The (0001) surface of beta-Sn3N4 (space group P63/m) (3.5 Å film) was studied in PBE, where its electron affinity equals 4.91 eV.

Within r2SCAN+rVV10, a sheet of gray As (space group R-3m) (2 layers) is found to have an electron affinity of 4.12 eV.

Within PBE+D3(BJ), the InGaSbAs(11-20) surface (space group R3m) (8.6 Å slab) is found to have an electron affinity of 3.83 eV.

the In2GaSbAs2(11-20) surface (space group P3m1) (4.3 Å slab) was studied in PW91, where its electron affinity equals 3.52 eV.

Within LDA, the Si3CGe2(100) surface (space group Imm2) (3.6 Å slab) is found to have an electron affinity of 4.30 eV.

An isolated sheet of ZnWO4 (space group C2/c) (2 layers thick) was studied in LDA, where its electron affinity equals 4.68 eV.

An isolated sheet of Janus PtSSe (3 layers thick) was studied in optB88-vdW (remark: doubtful), where its electron affinity equals 5.91 eV.

Within HSE06@PBE, the antifluorite Na2O(111) surface (9.6 Å slab) is found to have an electron affinity of 1.35 eV.

Within PBE0@PBE, a sheet of Ge2SSe (space group P21/m) (1 layer) is found to have an electron affinity of 2.80 eV.

Within r2SCAN, an isolated sheet of ordered MoSe1.5Te0.5 is found to have an electron affinity of 3.95 eV.

Within vdW-DF-C09, an isolated sheet of W2CrMoO12 (space group Cm) (1L) (remark: doubtful) is found to have an electron affinity of 6.67 eV.

An isolated sheet of HfSSe (space group P3m1) (2 layers thick) was studied in PBE+D3(BJ), where its electron affinity equals 5.05 eV.

The (010) surface of NaLiSb2Se4 (space group Cm) (14.3 Å film) was studied in PBEsol, where its electron affinity equals 4.51 eV.

Within r2SCAN, the Sc2O3(0001) surface (space group P-3m1) (16.7 Å slab) is found to have an electron affinity of 3.06 eV.

Within r2SCAN, the InGaSe3(11-20) surface (space group R3c) (6.8 Å slab) is found to have an electron affinity of 5.02 eV.

Within PBEsol, the Ga4AlPAs4(100) surface (space group I-4m2) (4.0 Å slab) is found to have an electron affinity of 3.85 eV.

the ScZn2Te3H(11-20) surface (space group P-6m2) (9.7 Å slab) was studied in r2SCAN, where its electron affinity equals 4.25 eV.

Within LAK, an isolated sheet of HfSn2S6 is found to have an electron affinity of 5.44 eV.

the HfSiC2(11-20) surface (space group R3m) (8.3 Å slab) was studied in RPBE, where its electron affinity equals 2.86 eV.

An isolated sheet of ε-InSe (1L) was studied in PBE+D3(BJ), where its electron affinity equals 4.33 eV. In the lab, InSe (layered, R3m) shows an electron affinity of 4.45 eV (few layers).

the Ca2SbCl(11-20) surface (space group P3m1) (6.9 Å slab) was studied in LDA, where its electron affinity equals 3.14 eV.

Within PBE+D3(BJ), the (010) surface of Ga3AlAs4 (space group Cm) (8.1 Å film) is found to have an electron affinity of 3.85 eV.

Within optB88-vdW, the RbPb2AsBr2(11-20) surface (space group P-6m2) (6.4 Å slab) is found to have an electron affinity of 3.77 eV.

The (11-20) surface of InAlN2 (space group R3m) (9.9 Å film) was studied in HSE06@PBE, where its electron affinity equals 4.04 eV.

A sheet of Pt3TeS2Se3 was studied in PBEsol, where its electron affinity equals 4.31 eV.

the ordered Zr0.5Ti0.5O2(001) surface (space group P2/c) (7.7 Å slab) was studied in LDA, where its electron affinity equals 3.98 eV.

A sheet of InS (space group C2/m) (3 layers) was studied in PBE+D3(BJ), where its electron affinity equals 4.01 eV.

Within rev-vdW-DF2, the (111) surface of cubic SrF2 (space group Fm-3m) (10.1 Å film) is found to have an electron affinity of 1.71 eV.

Within RPBE+D3, the Au4N3F3(100) surface (space group C2) (9.0 Å slab) is found to have an electron affinity of 5.06 eV.

Within PBE, the ordered Hg0.5Zn0.5S(11-20) surface (space group P3m1) (4.0 Å slab) is found to have an electron affinity of 3.94 eV.

the In2AlSb2As(11-20) surface (space group P3m1) (11.1 Å slab) was studied in HSEsol, where its electron affinity equals 4.03 eV.

An isolated sheet of skippenite (Bi2Se2Te) (space group R-3m) (2 layers thick) was studied in r2SCAN+D3(BJ), where its electron affinity equals 4.72 eV.